crystal & symmetry & system & functional & remark & result & measured \\
\hline
cubic As$_{4}$La$_{4}$OZn & P-43m & (001) biaxial strain, ε = -3% & PBEsol0 & - & theoretical energy band gap 0.0 eV & - \\
NbSi2C3 & P3m1 & - & MACE-MPA-0 (machine-learned potential) & - & K$_{0}$ 165 GPa & - \\
orthorhombic AsB$_{4}$NP$_{2}$ & Amm2 & - & GFN1-xTB (tight binding) & - & m$_{h}$* (harmonic average over directions) 0.226 m₀ & - \\
cubic BaBiHfNaO$_{6}$ & F-43m & under uniaxial strain of -2.25% in the [110] direction, other dimensions fixed & r2SCAN meta-GGA & doubtful & m$_{h}$* (harmonic average over directions) 1.459 m₀ & - \\
orthorhombic AgAuSn$_{8}$ & C222 & - & r2SCAN meta-GGA & - & E$_{form}$ 0.1 eV atom⁻¹ & - \\
tetragonal Ni$_{2}$Si$_{2}$Y & I4/mmm & -0.8% uniaxial strain parallel to [100] & PET-OMat-S (machine-learned potential) & - & energy relative to the unstrained structure 0.525 meV atom⁻¹; σ$_{uniaxial}$ (tensile > 0) -1.385 GPa & - \\
Rb2Sn2O3 & R-3m & - & DFT (PBE) & - & V/N 25 A^3/atom & volume = 23.07 Å³/atom (diffraction) \\
tetragonal HfO$_{4}$V & I-4m2 & at the lattice parameters of TiVO$_{4}$ & r2SCAN meta-GGA & - & net magnetization 0.2 μB/atom & - \\
trigonal C$_{5}$HfSi$_{5}$Sn & P3m1 & - & DFT (PBEsol) & - & V/N 13 A^3/atom & - \\
monoclinic AsLi$_{2}$PS$_{6}$ & Cm & (100) biaxial strain, ε = +2% & GW (G0W0 from PBE) & - & theoretical energy band gap 3.0 eV & - \\
rhombohedral Ca$_{2}$Nb$_{2}$O$_{12}$SrZr$_{2}$ & R-3m & - & LAK & doubtful: it includes the strain energy of another functional's geometry & E$_{form}$ -3.3 eV atom⁻¹ & - \\
tetragonal HfO$_{4}$Ta & I4$_{1}$/a & - & revPBE & doubtful: it includes the strain energy of another functional's geometry & energy relative to the R-3m phase -21.56 meV atom⁻¹ & - \\